{"compound": "La4Hg3Ga", "space_group": "R-3m", "method": "PBEsol", "elastic stiffness coefficient c33 [GPa]": 94.53, "elastic stiffness coefficient c44 [GPa]": 12.88, "isotropic Poisson ratio (VRH)": 0.371, "longitudinal sound velocity v_l (polycrystalline) [km/s]": 2.929, "transverse acoustic velocity v_T in polycrystalline form [km/s]": 1.325, "Debye temperature Θ_D from the average sound velocity [K]": 147.1}
{"compound": "TaZrN2", "space_group": "P-62m", "method": "PBEsol", "elastic stiffness coefficient c33 [GPa]": 746.0, "elastic stiffness coefficient c44 [GPa]": 147.8, "isotropic Poisson ratio (VRH)": 0.245, "longitudinal sound velocity v_l (polycrystalline) [km/s]": 6.943, "transverse acoustic velocity v_T in polycrystalline form [km/s]": 4.034, "Debye temperature Θ_D from the average sound velocity [K]": 594.0}
{"compound": "NaGaSiO₄", "space_group": "#82", "method": "PBEsol", "elastic stiffness coefficient c33 [GPa]": 58.99, "elastic stiffness coefficient c44 [GPa]": 36.41, "isotropic Poisson ratio (VRH)": 0.281, "longitudinal sound velocity v_l (polycrystalline) [km/s]": 5.232, "transverse acoustic velocity v_T in polycrystalline form [km/s]": 2.885, "Debye temperature Θ_D from the average sound velocity [K]": 401.1}
{"compound": "NbCu2", "space_group": "I4/mmm", "method": "HSEsol", "elastic stiffness coefficient c33 [GPa]": 213.8, "elastic stiffness coefficient c44 [GPa]": 101.5, "isotropic Poisson ratio (VRH)": 0.361, "longitudinal sound velocity v_l (polycrystalline) [km/s]": 5.106, "transverse acoustic velocity v_T in polycrystalline form [km/s]": 2.380, "Debye temperature Θ_D from the average sound velocity [K]": 335.2}
{"compound": "cadmium mercury bismuth arsenide (CdHg₃Bi₄As₄)", "space_group": "#156", "method": "PBEsol", "elastic stiffness coefficient c33 [GPa]": 49.87, "elastic stiffness coefficient c44 [GPa]": 18.80, "ω_max(Γ) of the simulation cell [cm^-1]": 158.8, "alloy formation enthalpy from the P3m1 parent compounds HgBiAs and CdBiAs [meV/atom]": 1.135, "isotropic Poisson ratio (VRH)": 0.326, "longitudinal sound velocity v_l (polycrystalline) [km/s]": 2.534}
{"compound": "Ni-Ag-In compound NiAgIn₄", "space_group": "#123", "method": "PBEsol", "elastic stiffness coefficient c33 [GPa]": 99.37, "elastic stiffness coefficient c44 [GPa]": 28.95, "isotropic Poisson ratio (VRH)": 0.335, "longitudinal sound velocity v_l (polycrystalline) [km/s]": 3.710, "transverse acoustic velocity v_T in polycrystalline form [km/s]": 1.847, "Debye temperature Θ_D from the average sound velocity [K]": 223.2}
{"compound": "ruthenium gallium germanide (Ru₂Ga₂Ge)", "space_group": "#164", "method": "PBEsol", "elastic stiffness coefficient c33 [GPa]": 314.3, "elastic stiffness coefficient c44 [GPa]": 42.63, "ħω_p (directional average) [eV]": 5.019, "Drude plasma frequency for light polarized in the basal plane [eV]": 5.292, "free-carrier plasma energy in the c direction [eV]": 4.423, "direction-averaged ρλ [10⁻¹⁶ Ω m²]": 11.10}
{"compound": "Sr-Au-Zn-Ga compound SrAuZnGa₂", "space_group": "#119", "method": "PBEsol", "elastic stiffness coefficient c33 [GPa]": 105.7, "elastic stiffness coefficient c44 [GPa]": 22.56, "ħω_p (directional average) [eV]": 5.942, "Drude plasma frequency for light polarized in the basal plane [eV]": 5.792, "free-carrier plasma energy in the c direction [eV]": 6.231, "direction-averaged ρλ [10⁻¹⁶ Ω m²]": 11.69}
{"compound": "Sc-Ti-Cu compound ScTiCu", "space_group": "#129", "method": "PBEsol", "elastic stiffness coefficient c33 [GPa]": 140.2, "elastic stiffness coefficient c44 [GPa]": 55.61, "ħω_p (directional average) [eV]": 3.797, "Drude plasma frequency for light polarized in the basal plane [eV]": 4.252, "free-carrier plasma energy in the c direction [eV]": 2.663, "direction-averaged ρλ [10⁻¹⁶ Ω m²]": 9.778}
{"compound": "La₂Pd₂PSbO₂", "space_group": "#99", "method": "r²SCAN", "elastic stiffness coefficient c33 [GPa]": 89.27, "elastic stiffness coefficient c44 [GPa]": 36.05, "isotropic Poisson ratio (VRH)": 0.315, "longitudinal sound velocity v_l (polycrystalline) [km/s]": 4.280, "transverse acoustic velocity v_T in polycrystalline form [km/s]": 2.226, "Debye temperature Θ_D from the average sound velocity [K]": 276.3}
{"compound": "In4AlPAs4", "space_group": "I-4m2", "method": "PBEsol", "elastic stiffness coefficient c33 [GPa]": 85.17, "elastic stiffness coefficient c44 [GPa]": 39.05, "isotropic Poisson ratio (VRH)": 0.289, "calculated Vickers hardness (empirical relation) [GPa]": 4.485, "longitudinal sound velocity v_l (polycrystalline) [km/s]": 4.417, "transverse acoustic velocity v_T in polycrystalline form [km/s]": 2.406}
{"compound": "CaZrTeO₆", "space_group": "#149", "method": "optPBE-vdW", "elastic stiffness coefficient c33 [GPa]": 100.2, "elastic stiffness coefficient c44 [GPa]": 40.21, "isotropic Poisson ratio (VRH)": 0.290, "longitudinal sound velocity v_l (polycrystalline) [km/s]": 5.845, "transverse acoustic velocity v_T in polycrystalline form [km/s]": 3.177, "Debye temperature Θ_D from the average sound velocity [K]": 436.7}
{"compound": "CuGeAs₂", "space_group": "#122", "method": "r²SCAN", "elastic stiffness coefficient c33 [GPa]": 100.4, "elastic stiffness coefficient c44 [GPa]": 23.94, "isotropic Poisson ratio (VRH)": 0.381}
{"compound": "Y4RuAg3", "space_group": "P4/mmm", "method": "PBEsol", "elastic stiffness coefficient c33 [GPa]": 115.5, "elastic stiffness coefficient c44 [GPa]": 39.44, "isotropic Poisson ratio (VRH)": 0.318, "longitudinal sound velocity v_l (polycrystalline) [km/s]": 4.215, "transverse acoustic velocity v_T in polycrystalline form [km/s]": 2.179, "Debye temperature Θ_D from the average sound velocity [K]": 259.5}
{"compound": "ordered Ta₀.₇₅Nb₀.₂₅W", "space_group": "#123", "method": "PBEsol", "elastic stiffness coefficient c33 [GPa]": 393.6, "elastic stiffness coefficient c44 [GPa]": 71.60, "isotropic Poisson ratio (VRH)": 0.359, "longitudinal sound velocity v_l (polycrystalline) [km/s]": 4.617, "transverse acoustic velocity v_T in polycrystalline form [km/s]": 2.163, "Debye temperature Θ_D from the average sound velocity [K]": 284.8}
{"compound": "lutetium scandium boride (LuSc₃B₈)", "space_group": "#191", "method": "PBEsol", "elastic stiffness coefficient c33 [GPa]": 377.8, "elastic stiffness coefficient c44 [GPa]": 191.9, "alloy formation enthalpy from the P6/mmm parent compounds ScB₂ and LuB₂ [meV/atom]": 6.075, "isotropic Poisson ratio (VRH)": 0.123, "longitudinal sound velocity v_l (polycrystalline) [km/s]": 9.202, "transverse acoustic velocity v_T in polycrystalline form [km/s]": 6.031}
{"compound": "Sc-Hg-Ga compound Sc₃HgGa₂", "space_group": "#123", "method": "HSE06", "elastic stiffness coefficient c33 [GPa]": 103.9, "elastic stiffness coefficient c44 [GPa]": 70.81, "isotropic Poisson ratio (VRH)": 0.286, "longitudinal sound velocity v_l (polycrystalline) [km/s]": 4.583, "transverse acoustic velocity v_T in polycrystalline form [km/s]": 2.508, "Debye temperature Θ_D from the average sound velocity [K]": 308.2}
{"compound": "MoSi₄C₅", "space_group": "#156", "method": "PBEsol", "elastic stiffness coefficient c33 [GPa]": 486.6, "elastic stiffness coefficient c44 [GPa]": 95.68, "isotropic Poisson ratio (VRH)": 0.259, "longitudinal sound velocity v_l (polycrystalline) [km/s]": 9.763, "transverse acoustic velocity v_T in polycrystalline form [km/s]": 5.569, "Debye temperature Θ_D from the average sound velocity [K]": 833.3}
{"compound": "yttrium titanium gold germanide (YTiAu₂Ge₂)", "space_group": "#156", "method": "PBEsol", "elastic stiffness coefficient c33 [GPa]": 118.0, "elastic stiffness coefficient c44 [GPa]": 48.78, "maximum spin magnetic moment on a single atom [μ_B]": 0.730, "isotropic Poisson ratio (VRH)": 0.323, "longitudinal sound velocity v_l (polycrystalline) [km/s]": 4.123, "transverse acoustic velocity v_T in polycrystalline form [km/s]": 2.109}
{"compound": "lutetium rhodium fluoride (LuRhF₆)", "space_group": "#148", "method": "PBEsol", "elastic stiffness coefficient c33 [GPa]": 56.43, "elastic stiffness coefficient c44 [GPa]": 37.07, "longitudinal sound velocity v_l (polycrystalline) [km/s]": 2.759, "transverse acoustic velocity v_T in polycrystalline form [km/s]": 1.975, "Debye temperature Θ_D from the average sound velocity [K]": 258.3}
{"compound": "Cu-Zr-Bi compound Cu₂ZrBi₂", "space_group": "#164", "method": "LDA", "elastic stiffness coefficient c33 [GPa]": 52.60, "elastic stiffness coefficient c44 [GPa]": 6.08, "isotropic Poisson ratio (VRH)": 0.357, "longitudinal sound velocity v_l (polycrystalline) [km/s]": 2.747, "transverse acoustic velocity v_T in polycrystalline form [km/s]": 1.295, "Debye temperature Θ_D from the average sound velocity [K]": 154.0}
{"compound": "Ti-Cu compound Ti₅Cu₃", "space_group": "#123", "method": "PBEsol", "elastic stiffness coefficient c33 [GPa]": 169.7, "elastic stiffness coefficient c44 [GPa]": 85.08, "isotropic Poisson ratio (VRH)": 0.332, "longitudinal sound velocity v_l (polycrystalline) [km/s]": 5.815, "transverse acoustic velocity v_T in polycrystalline form [km/s]": 2.915, "Debye temperature Θ_D from the average sound velocity [K]": 398.3}
{"compound": "Ta4Ni3", "space_group": "P6/mmm", "method": "HSE06", "elastic stiffness coefficient c33 [GPa]": 426.9, "elastic stiffness coefficient c44 [GPa]": 98.50, "ω_max(Γ) of the simulation cell [cm^-1]": 330.0, "isotropic Poisson ratio (VRH)": 0.261, "longitudinal sound velocity v_l (polycrystalline) [km/s]": 5.220, "transverse acoustic velocity v_T in polycrystalline form [km/s]": 2.969}
{"compound": "tantalum palladium germanide (TaPdGe)", "space_group": "#186", "method": "PBEsol", "elastic stiffness coefficient c33 [GPa]": 230.9, "elastic stiffness coefficient c44 [GPa]": 55.62, "ħω_p (directional average) [eV]": 2.812, "Drude plasma frequency for light polarized in the basal plane [eV]": 2.379, "free-carrier plasma energy in the c direction [eV]": 3.522, "direction-averaged ρλ [10⁻¹⁶ Ω m²]": 18.81}
{"compound": "Ni3Al2Sn", "space_group": "P-3m1", "method": "PBEsol", "elastic stiffness coefficient c33 [GPa]": 220.1, "elastic stiffness coefficient c44 [GPa]": 46.07, "isotropic Poisson ratio (VRH)": 0.361, "longitudinal sound velocity v_l (polycrystalline) [km/s]": 5.508, "transverse acoustic velocity v_T in polycrystalline form [km/s]": 2.572, "Debye temperature Θ_D from the average sound velocity [K]": 367.6}
{"compound": "B₄P₂AsSb", "space_group": "#156", "method": "PBEsol", "elastic stiffness coefficient c33 [GPa]": 386.6, "elastic stiffness coefficient c44 [GPa]": 100.8, "isotropic Poisson ratio (VRH)": 0.156, "calculated Vickers hardness (empirical relation) [GPa]": 19.03, "longitudinal sound velocity v_l (polycrystalline) [km/s]": 8.171, "transverse acoustic velocity v_T in polycrystalline form [km/s]": 5.217}
{"compound": "SrCd₂TeO₆", "space_group": "#148", "method": "optPBE-vdW", "elastic stiffness coefficient c33 [GPa]": 162.9, "elastic stiffness coefficient c44 [GPa]": 51.64, "isotropic Poisson ratio (VRH)": 0.286, "longitudinal sound velocity v_l (polycrystalline) [km/s]": 5.414, "transverse acoustic velocity v_T in polycrystalline form [km/s]": 2.965, "Debye temperature Θ_D from the average sound velocity [K]": 403.4}
{"compound": "LiNbO3-type MgTiO3", "space_group": "R3c", "method": "PBEsol", "elastic stiffness coefficient c33 [GPa]": 265.2, "elastic stiffness coefficient c44 [GPa]": 73.32, "isotropic Poisson ratio (VRH)": 0.289, "longitudinal sound velocity v_l (polycrystalline) [km/s]": 8.487, "transverse acoustic velocity v_T in polycrystalline form [km/s]": 4.626, "Debye temperature Θ_D from the average sound velocity [K]": 709.2, "measured": "MgTiO3 (R-3): Debye temperature = 687 K (from elastic constants, from the density and sound velocities measured by Liebermann); MgTiO3 (ilmenite structure, R-3): longitudinal speed of sound = 8.38 km/s (polycrystal), transverse speed of sound = 4.49 km/s (polycrystal)"}
{"compound": "NbZr3Ti2N6", "space_group": "P-3m1", "method": "PBEsol", "elastic stiffness coefficient c33 [GPa]": 462.6, "elastic stiffness coefficient c44 [GPa]": 206.9, "isotropic Poisson ratio (VRH)": 0.251, "longitudinal sound velocity v_l (polycrystalline) [km/s]": 8.506, "transverse acoustic velocity v_T in polycrystalline form [km/s]": 4.904, "Debye temperature Θ_D from the average sound velocity [K]": 734.7}
{"compound": "Ta-Ni-Al compound Ta₂NiAl₃", "space_group": "#166", "method": "PBEsol", "elastic stiffness coefficient c33 [GPa]": 371.0, "elastic stiffness coefficient c44 [GPa]": 125.9, "isotropic Poisson ratio (VRH)": 0.216, "longitudinal sound velocity v_l (polycrystalline) [km/s]": 6.037, "transverse acoustic velocity v_T in polycrystalline form [km/s]": 3.632, "Debye temperature Θ_D from the average sound velocity [K]": 490.7}
{"compound": "SnGe13", "space_group": "I-4m2", "method": "PBEsol", "elastic stiffness coefficient c33 [GPa]": 107.3, "elastic stiffness coefficient c44 [GPa]": 52.84, "isotropic Poisson ratio (VRH)": 0.227, "calculated Vickers hardness (empirical relation) [GPa]": 6.497, "longitudinal sound velocity v_l (polycrystalline) [km/s]": 4.781, "transverse acoustic velocity v_T in polycrystalline form [km/s]": 2.841}
{"compound": "calcium rhodium aluminum silicide (CaRhAlSi₂)", "space_group": "#119", "method": "HSE06", "elastic stiffness coefficient c33 [GPa]": 238.9, "elastic stiffness coefficient c44 [GPa]": 77.17, "isotropic Poisson ratio (VRH)": 0.258, "longitudinal sound velocity v_l (polycrystalline) [km/s]": 6.750, "transverse acoustic velocity v_T in polycrystalline form [km/s]": 3.856, "Debye temperature Θ_D from the average sound velocity [K]": 497.4}